compound & symmetry & system & functional & remark & result & lab value \\
\hline
Ge3N8Si2Sn & Pm, #6 & - & GGA-PBEsol & - & a 8.026 Å; b-axis length 3.077 Å; cell length c 8.060 Å; theoretical density 4.837 g/cm³; nearest-neighbor distance averaged over all atoms 1.798 Å; conventional unit cell angle β 119.5 deg & - \\
AsInO4 & Cmmm, #65 & - & MACE-MPA-0 (machine-learned potential) & - & Hill shear modulus 82.72 GPa; Hill-averaged Young's modulus 213.4 GPa; VRH Poisson's ratio 0.290; longitudinal wave velocity of the polycrystalline aggregate 6.775 km s⁻¹; shear sound speed (polycrystalline) 3.686 km s⁻¹; elastic Debye temperature θD 541.8 K & - \\
BiLi2O6V & P4/m, #83 & pressurized to 6 GPa & GGA-PBE & - & cell volume per atom 11.1 Å³/atom & - \\
Ge2SeTe & P3m1, #156 & - & HSE & - & calculated lowest direct bandgap 0.664 eV & - \\
CoTi & P4/mmm, #123 & pressurized to 9 GPa & DFT-LDA & - & electronic DOS in a window of about ±0.4 eV centered on the Fermi energy 1.201 states/eV per atom; largest atomic spin magnetic moment 0.000 μ_B & - \\
PbSe2O5 & P21/c & -1.5% uniaxial strain along [010], other dimensions held & r2SCAN+rVV10 & - & electron effective mass m* 1.63 m₀ & - \\
Ga3InSe3Te & P3m1, #156 & - & PET-OMat-S+D3(BJ) (machine-learned potential) & - & lowest ω_opt(Γ) (< 0 if imaginary) 17.35 cm⁻¹ & - \\
MgO3Ti & Cm, #8 & - & DFT-LDA & - & electron effective mass m* 3.03 m₀ & - \\
CoGdGeSi2 & Cmmm, #65 & - & PBE+U & - & calculated Eg sampled on the k-grid (possibly larger than the full-zone gap, set to 0 when less than 0.1 eV) 0.00 eV & - \\
Cl6LaY & P-6, #174 & under biaxial strain of +3% in the (0001) plane & GGA-PBE & - & cell volume per atom 26.5 Å³/atom & - \\
GdOs2AlC & Cmcm & - & PBE+U & - & total magnetic moment per atom 1.44 μB/atom & - \\
C7PbSi4 & P-6, #174 & - & PBE+D3(BJ) & doubtful: the gap is so narrow that the bands may be inverted & reciprocal of the direction-averaged inverse hole effective mass 0.103 m₀ & - \\
MgBi & P-6m2 & +1% biaxial strain in the (0001) plane & PET-OMAD-S (machine-learned potential) & without LO-TO splitting & highest Γ-point phonon frequency 206 cm⁻¹ & - \\
HfS2Se2Sn & P3m1, #156 & same cell size and shape as TiSnS2Se2 & PBE+D3(BJ) & doubtful: the gap is so narrow that the bands may be inverted & electron effective mass m* 0.35 m₀ & - \\
CoNa2O4Ru & C2/m, #12 & - & GGA-PBE & - & shortest Co nearest-neighbour distance 2.087 Å; first-shell Co bond distance (max.) 2.146 Å & - \\
L12 FePd3 & - & - & r²SCAN & - & electronic DOS in a window of about ±0.2 eV centered on the Fermi energy 0.562 states/eV per atom; spin polarisation near the Fermi level -47.43 %; Hill shear modulus 69.90 GPa; Hill-averaged Young's modulus 186.5 GPa; elastic constant C11 245.5 GPa; elastic constant C12 158.3 GPa & C11 = 206 GPa (L12 ordered (Cu3Au type), 80 K) \\
AlAs6Ga3In2 & P31m, #157 & +3% shear deformation between [11-20] and [0001] & HSE & doubtful: the step to a band edge, which was taken from another method's bands, may not hold here & calculated energy band gap 0.86 eV & - \\
trigonal Te & P3221, #154 & under uniaxial strain of -4.5% in the [1-100] direction & DFT-LDA & - & lowest ω_opt(Γ) (< 0 if imaginary) 75.08 cm⁻¹ & - \\
GaN & P-6m2, #187 & - & GW (G₀W₀@PBE) & - & calculated energy band gap 2.26 eV & GaN (hexagonal, P63mc): band gap = 3.4 eV \\
AlBGa2N4 & P3m1, #156 & - & HSE06@PBE & - & calculated energy band gap 4.30 eV & - \\
rock-salt BeSe & - & - & PBEsol+D3 & - & Hill shear modulus 77.85 GPa; Hill-averaged Young's modulus 184.2 GPa; total energy per atom referenced to the zinc-blende (B3) structure 458.2 meV atom⁻¹; VRH Poisson's ratio 0.183; longitudinal wave velocity of the polycrystalline aggregate 6.250 km s⁻¹; shear sound speed (polycrystalline) 3.892 km s⁻¹ & - \\
TaW & Cmmm & +1% uniaxial strain along [010] & GGA-PBEsol & - & electronic DOS in a window of about ±0.2 eV centered on the Fermi energy 0.746 states/eV per atom; Fermi velocity averaged over the Fermi surface 6.386 10⁵ m/s & - \\
Ag3Co & Cmmm, #65 & - & EAM (force field) & - & cell volume per atom 16.0 Å³/atom & - \\
Ga2NAs & P3m1 & on the lattice of Ga2NP & GGA-PBEsol & - & electronic DOS in a window of about ±0.2 eV centered on the Fermi energy 0.123 states/eV per atom & - \\
ilmenite-type MnGeO3 & R-3 & at 20 GPa & WC & - & largest atomic spin magnetic moment 4.234 μ_B & MnGeO3 (R-3) at ambient pressure: ordered moment = 4.6 μB (for Mn, 4.2 K, time-of-flight neutron powder diffraction) \\
OSTi2 & Imm2, #44 & under uniaxial strain of +1% in the [100] direction & MACE-MPA-0 (machine-learned potential) & - & energy difference ΔE with respect to the unstrained lattice 0.899 meV atom⁻¹; uniaxial normal stress (compression negative) 2.118 GPa & - \\
Al11Ta2Ti3 & P4mm, #99 & under uniaxial strain of +2.4% in the [100] direction & GGA-PBEsol & - & electronic DOS in a window of about ±0.4 eV centered on the Fermi energy 0.420 states/eV per atom; energy difference ΔE with respect to the unstrained lattice 4.504 meV atom⁻¹; uniaxial normal stress (compression negative) 3.835 GPa & - \\
MoS4W & P-6m2, #187 & - & DFT-LDA & - & cell volume per atom 17.1 Å³/atom & - \\
BiLi5O & F-43m, #216 & - & GW (G₀W₀@PBE) & - & calculated energy band gap 0.59 eV & - \\
Ba2TiSnO6 & P4/mmm & -2% biaxial strain in the (110) plane & GGA-PBE & - & direction-averaged in-plane stress σip (positive for tension) -6.891 GPa & - \\
BeK4P2 & R-3m, #166 & - & GGA-PBEsol & - & lowest ω_opt(Γ) (< 0 if imaginary) 54.79 cm⁻¹ & - \\
wurtzite GaSb & P63mc & -2% biaxial strain in the (10-10) plane & GGA-PBEsol & - & energy difference ΔE with respect to the unstrained lattice 8.071 meV atom⁻¹; direction-averaged in-plane stress σip (positive for tension) -2.280 GPa & - \\